Q: What does vdW-DF3-opt1 give for MgAg2Cu [I4/mmm] (-2.4% biaxial strain in the (110) plane)?
A: The DOS within ~0.2 eV of EF is 0.290 states/eV per atom, the Fermi velocity averaged over the Fermi surface is 12.14 10⁵ m/s, the energy relative to the unstrained structure is 9.165 meV atom⁻¹ and the direction-averaged in-plane stress σip (positive for tension) is -3.729 GPa.

Task: estimate the BEEF-vdW result for MgHfPd [P4/nmm, #129].
Answer: DOS within ~0.2 eV of EF 0.564 states/eV per atom

Task: estimate the GGA-PBEsol result for ordered In0.6Ga0.4As0.2Sb0.8 [R3m, #160] (remark: without LO-TO splitting).
Answer: highest phonon wavenumber at q = 0 (without LO–TO splitting) 236 cm^-1

Q: What does vdW-DF3-opt1 give for AgAl [Pmma, #51]?
A: The DOS within ~0.2 eV of EF is 0.211 states/eV per atom and the Fermi velocity averaged over the Fermi surface is 9.074 10⁵ m/s.

Q: What does GGA-PBEsol give for Ta8Al [I4/mmm, #139] ((001) in-plane biaxial strain of +0.5%) (remark: without LO-TO splitting)?
A: The highest phonon wavenumber at q = 0 (without LO–TO splitting) is 294 cm^-1.

Q: What does GGA-PBEsol give for In2AlNAs2 [P3m1]?
A: The DOS within ~0.2 eV of EF is 0.120 states/eV per atom, the G_VRH is 29.84 GPa, the E_Hill is 78.96 GPa, the C11 is 115.6 GPa, the C12 is 53.19 GPa and the C13 is 47.12 GPa.

Q: What does MEAM (force field) give for Pt2Cu3 [R-3m] (+2.4% biaxial strain in the (0001) plane)?
A: The minimum optical phonon frequency ω_min at the Γ point (imaginary modes negative) is 48.38 cm^-1.

Task: estimate the SevenNet-0 (machine-learned potential) result for SrYNO [P4/mmm, #123].
Answer: volume 16 A^3/atom

Q: What does LDA give for ordered Cd0.4Mg0.4Zn0.2Se [R3m, #160]?
A: The orientationally averaged effective hole mass (harmonic average) is 0.321 m_0.

Task: estimate the PET-OMAD-S (machine-learned potential) result for MgRuPdIn [F-43m, #216] ((111) in-plane biaxial strain of -1.6%) (remark: without LO-TO splitting).
Answer: highest phonon wavenumber at q = 0 (without LO–TO splitting) 296 cm^-1

Task: estimate the r²SCAN result for ordered Mg0.5Cd0.5S0.25Te0.75 [Cm, #8] ((001) in-plane biaxial strain of -2.4%).
Answer: calculated band gap 1.7 eV

Q: What does optB88-vdW give for SrHg2As2 [R-3m, #166] (same cell size and shape as SrSn2As2)?
A: The DOS within ~0.2 eV of EF is 0.178 states/eV per atom.

Q: What does GGA-PBEsol give for CsVCl6 [C2/m]?
A: The volume is 30 A^3/atom.

Task: estimate the GGA-PBEsol result for Mg4GeSe5 [I4/m] (+1% biaxial strain in the (001) plane).
Answer: volume 21 A^3/atom

Q: What does GW (G0W0@r²SCAN) give for Sn5S2Se2Te [R3m] (remark: doubtful)?
A: The calculated Eg (direct) is 0.344 eV.

Task: estimate the HSE result for Ba3SiO [Imma, #74] (6 GPa).
Answer: calculated band gap 0.2 eV
In the lab, Ba3SiO (orthorhombic inverse perovskite, Pnma) at ambient pressure shows a band gap of 0.62 eV (ceramic, 300 K, diffuse reflectance).